crystal	symmetry	case	theory	remark	volume [Å³/atom]	measured
orthorhombic NbW2Mo	Pmmm, no. 47	under biaxial strain of -1% in the (001) plane	DFT-PBE	-	16.3	-
CoPd3Cu2Sn6	P-3m1	-3% uniaxial strain along [0001]	DFT-PBEsol	-	18.5	-
monoclinic ordered Cd0.2Zn0.8O	Cm, no. 8	-	DFT-PBEsol	-	12.6	-
rhombohedral InCrO3	R3c, no. 161	under biaxial strain of +1% in the (10-10) plane	MACE-MPA-0 (machine-learned potential)	-	11.6	-
KH2PO3S	Cm	+0.5% biaxial strain in the (010) plane	PET-MAD-S 1.6 (machine-learned potential)	-	14.4	unstrained KH2PO3S (Cm): volume = 14.40 Å³/atom (293 K, diffraction)
tetragonal Ti4CoNiCu2	P4mm, no. 99	-	EAM (force field)	-	14.5	-
tetragonal ScTaO4	P-4m2, no. 115	-	MACE-MPA-0 (machine-learned potential)	-	10.8	-
In4SeS3	Pm	-	DFT-PBE	doubtful: it relaxed to a cell whose proportions differ from the given one's by over 8%	26.8	-